Calculated properties

HfPt2Au [P4/mmm], (110) surface, 12.2 Å film / r²SCAN+SOC / surface energy per unit area 1.42 J m⁻²
Ga5P3As2 [Imm2], neutral vacancy on the Ga sublattice (next to 3 As and 1 P), 50-atom supercell / r2SCAN / average outward breathing displacement of the defect's nearest neighbours -0.224 Å / largest host-atom relaxation distance 0.284 Å
Sc8AgGa2 [C2/m], neutral vacancy on the Sc sublattice (13-fold site), 33-atom supercell / HISS (remark: doubtful: a label or description may not fit the structure that was computed) / density of states N(E) averaged over approximately E_F ± 0.4 eV 0.718 states/eV per atom
Ga6N3P2As [Pm], neutral interstitial Li, relative to the pure elements, supercell of 24 atoms / PBEsol / ΔE_f 0.27 eV
Sc10Sb3As5Se2 [Pm] / HISS / calculated band-gap energy 0.00 eV
Ba2MgAu6Si [R-3m], In-for-Au substitution, substitution level 1/18 / HSE06 / substitution energy E_sub 0.50 eV
La2CrO6 [C2/c] / DD-r²SCANH / calculated largest spacing between adjacent energy levels near the Fermi level 4.241 eV / calculated energy of the lowest unoccupied state relative to the highest occupied state 4.241 eV; vs lab value: band gap = 2.39 eV (powder, diffuse reflectance absorption edge)
LiNiSO4F [P-1], neutral vacancy on the S sublattice, relative to the pure elements, supercell of 32 atoms / HSE06 / ΔE_f 10.04 eV
ZnPbTi4N2 [P-6m2], Al substituting for Ti (site 2 of 2), 1 in 16 / HISS / density of states N(E) averaged over approximately E_F ± 0.4 eV 0.394 states/eV per atom
MoVS3Se [P3m1], neutral vacancy on the Mo sublattice (next to 6 S), relative to the pure elements, supercell of 36 atoms / rVV10 / ΔE_f 5.52 eV
ilmenite-type CaSnO3, Sc-for-Sn substitution, 25% Sc doping / r2SCAN / unit-cell edge length a 5.512 Å / c 15.28 Å / ⟨d_NN⟩ (dopant site, 6-fold coordination) 2.125 Å / lattice volume change on a per-atom basis 0.233 %
γ-Ni2SiO4, W-for-Ni substitution, 25% W doping / PBEsol (remark: doubtful: the moment doesn't fit the electron count, so bands are partly filled on this k-mesh) / total spin magnetic moment of the cell 4.404 μ_B / maximum local spin moment 1.111 μ_B